Q: What does DFT-PBE give for Al2PAs in R3m?
A: The energy of formation is -0.55 eV/atom.

Q: What does DFT-PBE give for PdSn₄ in Ccce, #68?
A: The energy of formation is -0.19 eV/atom.
Experiment gives it a formation enthalpy of -135 kJ/mol.

Q: What does DFT-PBE give for TaRu2Al in P4/mmm?
A: The energy of formation is -0.66 eV/atom.

Q: What does DFT-r2SCAN give for SnSi2Ge3N8 in Pm (remark: doubtful: it includes the strain energy of another functional's geometry)?
A: The energy of formation is -0.37 eV/atom.

Task: estimate the vdW-DF-cx result for In3GaPSb3 in Amm2.
Answer: energy of formation -0.04 eV/atom

Q: What does DFT (LDA) give for CoNiGeSi in P4mm, #99?
A: The energy of formation is -0.39 eV/atom.

Q: What does r2SCAN+D3(BJ) give for a free-standing 2D crystal of Sn₃S₄Se₂ in C2/m, #12 (1 layer thick) (remark: doubtful: it includes the strain energy of another functional's geometry)?
A: The energy of formation is -0.46 eV/atom.

Task: estimate the DFT-PBE result for CsCrAs₂Te₇ in C2, #5 (remark: doubtful: the run may have ended in a false, metastable or unconverged electronic or spin state).
Answer: energy of formation -0.03 eV/atom

Task: estimate the DFT-PBE result for Au₄N₃Br₃ in C2, #5.
Answer: energy of formation 0.86 eV/atom

Task: estimate the PBE+D3 result for LiGaAsI in R3m, #160 (remark: doubtful: it includes the strain energy of another functional's geometry).
Answer: energy of formation -0.78 eV/atom

Q: What does PET-OMat-S (machine-learned potential) give for a free-standing 2D crystal of In₃GaSe₃S?
A: The energy of formation is -0.54 eV/atom.

Q: What does rev-vdW-DF2 give for GeSb2SeTe3 in R3m?
A: The energy of formation is -0.14 eV/atom.

Task: estimate the SevenNet-l3i5 (machine-learned potential) result for ZnGaAlO₄ in Imma, #74.
Answer: energy of formation -2.20 eV/atom

Q: What does SevenNet-l3i5+D3(BJ) (machine-learned potential) give for Zn2HfSnO6 in Cm?
A: The energy of formation is -2.13 eV/atom.

Q: What does MACE-MPA-0+D3(BJ) (machine-learned potential) give for In₃Al₃Sb₂P₂As₂ in Cm, #8?
A: The energy of formation is -0.23 eV/atom.

Task: estimate the MACE-MPA-0+D3(BJ) (machine-learned potential) result for CdIn4As4Se in R3m.
Answer: energy of formation -0.25 eV/atom

Q: What does DFT-PBEsol give for In₂Ga₃AlAs₃P₃ in Cm, #8?
A: The energy of formation is -0.30 eV/atom.

Task: estimate the MACE-MPA-0 (machine-learned potential) result for Hf₂TiSnO₈ in P2, #3.
Answer: energy of formation -3.08 eV/atom

Q: What does DFT-PBEsol give for ordered Zr₀.₇₅Ti₀.₂₅Re₂ in P3m1, #156?
A: The energy of formation is -0.30 eV/atom.

Q: What does PET-MAD-S 1.6+D3(BJ) (machine-learned potential) give for HfZrSi₂S₂ in Imma, #74?
A: The energy of formation is -1.41 eV/atom.

Task: estimate the PET-OMat-S+D3(BJ) (machine-learned potential) result for 15R-ZnS in R3m.
Answer: energy of formation -0.87 eV/atom
Experiment gives ZnS (F-43m) a formation enthalpy of -206.1 kJ/mol.

Task: estimate the DFT-PBE result for Zr₃Ta₃Al₂C₄ in P3̄m1, #164 (remark: doubtful: it includes the strain energy of another functional's geometry).
Answer: energy of formation -0.75 eV/atom

Task: estimate the DFT (LDA) result for Sr₂LaRuO₆ in R3̄, #148 (remark: doubtful: it includes the strain energy of another functional's geometry).
Answer: energy of formation -2.70 eV/atom

Task: estimate the DFT-PBE result for Ge3Sn3N8 in P-6.
Answer: energy of formation 0.22 eV/atom